r²SCAN+D3(BJ) predicts that N3Cl in Cmc21 (at 8 GPa) (remark: without LO-TO splitting) has a top optical phonon of 2214 cm⁻¹.
DFT-PBEsol gives Zr8Co3Ni in P422 a longitudinal speed of sound in a polycrystal of 4.657 km/s, a transverse speed of sound in a polycrystal of 1.893 km/s and an elastic Debye temperature of 245.3 K.
DFT-r2SCAN gives Sc2YAl2N5 in R3m (+1.5% biaxial strain in the (0001) plane) an energy relative to the unstrained cell of 7.488 meV/atom and a mean in-plane stress, positive in tension of 7.238 GPa.
DFT-r2SCAN predicts that Mg2SiO4 in Cmc21 (at 20 GPa) (remark: without LO-TO splitting) has a top optical phonon of 976 cm⁻¹. In experiments on Mg2SiO4 (spinel, Fd-3m) at ambient pressure, the highest zone-centre phonon is 837 cm⁻¹ (powder, micro-Raman).
r²SCAN+D3(BJ) predicts that TiSiO4 in Cmmm, #65 has a static permittivity of 55.6. In experiments on Ti0.5Si0.5O2 (alloy), the static permittivity is 23 (sol-gel film calcined at 600 C, 0.5 kHz to 13 MHz, approximate).
HSE06@PBE predicts that ordered Mg0.5Zn0.5O in P-6m2, #187 (at 4.5 GPa) has a theoretical band gap of 3.11 eV. Experiment gives Mg0.5Zn0.5O (alloy) a band gap of 4.5 eV (film, metastable solid solution).
DFT-PBEsol gives HfZr2VN4 in Pmmm an energy of formation of -1.66 eV per atom.
PET-OMat-S (machine-learned potential) predicts that Ni2MoMgC in P4/mmm, #123 (remark: without LO-TO splitting) has a top optical phonon of 578 cm⁻¹.
DFT-PBEsol gives BiBa2K2Sb in P-4m2, #115 (-0.75% biaxial strain in the (100) plane) a volume of 45.5 Å³ per atom.
DFT-r2SCAN gives WNbTa4 in C2/m, #12 (+0.8% biaxial strain in the (010) plane) a lattice constant a of 10.47 Å, a lattice constant b of 3.239 Å, a lattice constant c of 6.630 Å, a density of 15.58 g/cm³, a mean distance to the nearest neighbour of 2.805 Å and a shortest distance from Nb to its first shell of neighbours of 2.838 Å.
LAK gives AuCs4HCl2 in P2/m, #10 a theoretical smallest direct gap of 2.727 eV.
GAM predicts that Ni2Sr4Ba2SO7 in P-1, #2 (remark: doubtful: it includes the strain energy of another functional's geometry) has an energy of mixing from BaSr2NiO4 and BaSr2NiS4 in the C2/c structure of 33.59 meV/atom.
mBEEF predicts that pseudobrookite Ti2MgO5 has a volume of 11.3 Å³ per atom. In the lab, Ti2MgO5 (Cmcm) shows a volume of 11.37 Å³/atom (diffraction).
SevenNet-0 (machine-learned potential) predicts that Ru2Cu2Zn3Cd in Fmmm (-1% biaxial strain in the (001) plane) (remark: doubtful: it relaxed to a cell whose proportions differ from the given one's by over 8%) has a lowest optical phonon at the zone centre (negative if imaginary) of 29.76 cm⁻¹.
rev-vdW-DF2 predicts that ordered BaSe0.2S0.6Te0.2 in Cm, #8 (remark: doubtful) has a mean electron mass of 0.41 electron masses.
r²SCAN+D3(BJ)-ATM+SOC predicts that Sn2MoZrS8 in C2/m, #12 has a volume of 22.8 Å³ per atom.
DFT-PBEsol predicts that HgCa2Ge in Fm-3m, #225 has a volume of 24.4 Å³ per atom.
HSE03 gives VNbTa2S8 in Pmm2, #25 a theoretical band gap of 0.00 eV.
MS2 gives ZrSrN2 in R-3m, #166 a volume of 14.5 Å³ per atom.
optB88-vdW predicts that Bi3Sr6IBr2 in C2/m, #12 (+4.5% biaxial strain in the (001) plane) has an energy relative to the unstrained cell of 20.58 meV/atom and a mean in-plane stress, positive in tension of 1.739 GPa.
DFT-r2SCAN gives ordered In0.25Ga0.75P0.25Sb0.75 in P3m1, #156 an energy of formation of -0.19 eV per atom.
mBEEF predicts that CuNiIrBa in R3m, #160 (+0.8% biaxial strain in the (0001) plane) (remark: doubtful) has a mean Fermi velocity of 2.579 10⁵ m/s.
LAK gives Al3Ir2La in P6/mmm, #191 an energy of formation of -0.88 eV per atom.
HSE06@PBE predicts that CdK4As2 in R-3m, #166 has a theoretical band gap of 1.20 eV.
SOGGA predicts that Rh2BaAsP in I4mm, #107 has a volume of 19.6 Å³ per atom.
vdW-DF-cx predicts that LaAu in Cmcm has a theoretical band gap of 0.00 eV.
PET-MAD-S 1.6 (machine-learned potential) gives MgWS4 in P2/c (-3% biaxial strain in the (100) plane) an energy relative to the unstrained cell of 14.45 meV/atom and a mean in-plane stress, positive in tension of -3.938 GPa.
SCAN gives L12 Rh3Zr a density of states within about 0.2 eV of the Fermi level of 0.784 states/eV per atom and a mean Fermi velocity of 4.771 10⁵ m/s.
DFT-PBEsol predicts that ordered Ta2Mo0.5W0.5 in Cmmm, #65 has a bulk modulus of 234 GPa.
SCAN+rVV10 gives Sc2Se3 in Immm, #71 (+1% uniaxial strain along [010], other dimensions held) a theoretical band gap of 0.96 eV. Measurements on unstrained Sc2Se3 (Fddd) find a band gap of 2.13 eV.
DFT-HSE06 predicts that Ba4AsBr5 in Immm has a volume of 40.9 Å³ per atom.
DFT (LDA) gives ZnCs2F5 in P4/mmm, #123 (+1% biaxial strain in the (001) plane) a volume of 19.1 Å³ per atom.